Ga₂AlP₃ [C222], +3% biaxial strain in the (010) plane, other dimensions held; DFT-PBE; calculated min. direct gap: 1.392 eV
ZnSnN₂ [P3m1]; revPBE (remark: without LO-TO splitting); highest-frequency Γ mode without LO–TO splitting: 587 cm^-1
CdMnSSe [R3m], +2% biaxial strain in the (0001) plane; DFT-PBEsol; lattice parameter a: 3.853 Å; unit-cell parameter c: 18.36 Å; crystallographic density Dx: 5.875 g cm⁻³; mean NN distance: 2.650 Å; min. S–1NN distance: 2.588 Å; maximum first-shell S–neighbour separation r_max: 2.736 Å
Cu2Se [Pn-3m], at 4.5 GPa; PBEsol+D3; calculated min. direct gap: 1.573 eV; vs experimental value: Cu2Se (fluorite, Fm-3m) at ambient pressure: band gap = 1.2 eV (300 K, direct, uncertain)
Ti₃Ta₃Al₂C₄ [P-3m1], -1.6% biaxial strain in the (11-20) plane; MACE-MPA-0 (machine-learned potential); strain energy per atom: 8.665 meV/atom; mean in-plane stress (negative in compression): -6.926 GPa
Zn₆SSe₅ [Cm]; PET-OMAD-S (machine-learned potential); lowest zone-centre optic mode frequency (negative when imaginary): 53.35 cm^-1
LiAl3 [P63/mmc]; revPBE; cell volume per atom: 16.5 Å³/atom
SbB₃N₄ [Imm2]; PBE+D3(BJ); cell volume per atom: 13.1 Å³/atom
BiSbTe₂ [P3m1]; LAK (remark: doubtful: it includes the strain energy of another functional's geometry); ΔEf: -0.02 eV atom⁻¹
In3AlP2N2 [Amm2]; DFT-r2SCAN; cell volume per atom: 18.8 Å³/atom
Al7P3As2Sb2 [R3m], -4.5% biaxial strain in the (0001) plane; DFT-PBEsol; cell volume per atom: 22.0 Å³/atom
HfSiO₄ [Cmmm]; DFT (LDA); hole conductivity effective mass (directional harmonic mean): 1.582 mₑ
GeSi₅ [C2/m], +3.6% biaxial strain in the (100) plane, other dimensions held; Tersoff (force field); strain energy per atom: 33.91 meV/atom; mean in-plane stress (negative in compression): 6.832 GPa
RbCaScN₂ [P-4m2]; DFT-PBE; lowest zone-centre optic mode frequency (negative when imaginary): -39.62 cm^-1
Ni2InAl [P4/mmm]; DFT-PBE; crystallographic density Dx: 7.691 g cm⁻³; mean NN distance: 2.629 Å; lattice parameter a: 4.277 Å; unit-cell parameter c: 3.059 Å; mean In-site bond distance (CN = 8): 2.629 Å
Ag₂InTaO₅ [P4mm]; PET-OMAD-S (machine-learned potential); cell volume per atom: 14.3 Å³/atom
ScAlPAs [Pmn2₁], on the lattice of InAlPAs; DFT-PBEsol (remark: without LO-TO splitting); highest-frequency Γ mode without LO–TO splitting: 394 cm^-1
shandite (Ni₃Pb₂S₂), +2% biaxial strain in the (0001) plane; DFT-PBEsol; strain energy per atom: 4.408 meV/atom; mean in-plane stress (negative in compression): 2.105 GPa
h-WO₃ [P6/mmm], at 5 GPa; DFT-PBE; cell volume per atom: 15.0 Å³/atom; vs experimental value: WO3 (P6/mmm) at ambient pressure: volume = 14.99 Å³/atom (diffraction)
Hg2Sn [Fm-3m]; PET-OMat-S (machine-learned potential); ΔEf: 0.04 eV atom⁻¹
GeSi2O6 [C222]; SevenNet-0 (machine-learned potential); ΔEf: -2.42 eV atom⁻¹
InGaAl₂N₄ [Pm]; WC; hole conductivity effective mass (directional harmonic mean): 0.533 mₑ
CaAgZn₂ [Fm-3m]; DFT-PBEsol; cell volume per atom: 18.3 Å³/atom
HfSiCSn [P3m1], on the lattice of GeSiCSn; DFT (LDA); DOS at EF: 0.628 states/eV per atom
cubic PbTiO₃, started as Pmmm; SCAN; calculated min. direct gap: 2.010 eV
MoReSe₄, two-dimensional (2D) nanosheet, on the lattice of MoReS4; DFT-PBEsol; N(E) within ~0.2 eV of EF: 0.371 states/eV per atom
TaNbP₂ [Imm2]; DFT-PBEsol; ΔEf: -1.07 eV atom⁻¹
Au4In7Bi [Amm2]; PET-OMat-S (machine-learned potential) (remark: without LO-TO splitting); highest-frequency Γ mode without LO–TO splitting: 133 cm^-1
Mg₆CdZnO₈ [P4/mmm], +2% uniaxial strain along [001], other dimensions held; DFT-PBEsol; strain energy per atom: 2.915 meV/atom; stress along the uniaxial loading direction (positive for tension): 4.870 GPa
Pb₂ZrSnO₆ [Pmm2]; DFT-HSE06; calculated min. direct gap: 3.715 eV
Ba4As3 [I-43d], -4.5% uniaxial strain along [001], other dimensions held; DFT-PBE; N(E) within ~0.4 eV of EF: 0.627 states/eV per atom
S [P3₁21]; PBE+D4; lowest zone-centre optic mode frequency (negative when imaginary): 146.2 cm^-1